HfVNb2N4 [P2/m], in the HfTaNb2N4 lattice; PBE; density of states within about 0.2 eV of the Fermi energy 0.557 states/eV per atom; electron spin polarization in an energy window around EF 32.55 %; largest local magnetic moment (spin contribution) 1.167 μB
TiTaNb2 [Pmmm]; PET-OMAD-S (machine-learned potential); B0 141 GPa
InGaAsSb [Pmm2]; LDA; heat of formation -0.2 eV per atom
Sr2HfSnO6 [P4/mmm], at 2.5 gigapascals; PBEsol; lattice parameter a 5.729 Å; c-axis lattice parameter 4.075 Å; volumetric mass density 7.058 g/cm³; average nearest-neighbor distance 2.195 Å
MgCo6Ga6 [P6/mmm]; PBEsol; heat of formation -0.2 eV per atom
CuInSe2 [Pmn21], ε_biax = -2% in the (010) plane; SevenNet-l3i5 (machine-learned potential); V/N 25 A^3/atom; vs experiment: unstrained CuInSe2 (I-42d): volume = 24.29 Å³/atom (diffraction)
ScAlO3 [C2/m], ε_biax = -1.6% in the (001) plane; PBE; elastic strain energy 6.162 meV/atom; mean biaxial stress (tension positive) -5.462 GPa
GaAlN2O8 [C2], ε_biax = -1.6% in the (001) plane; SevenNet-0 (machine-learned potential); V/N 11 A^3/atom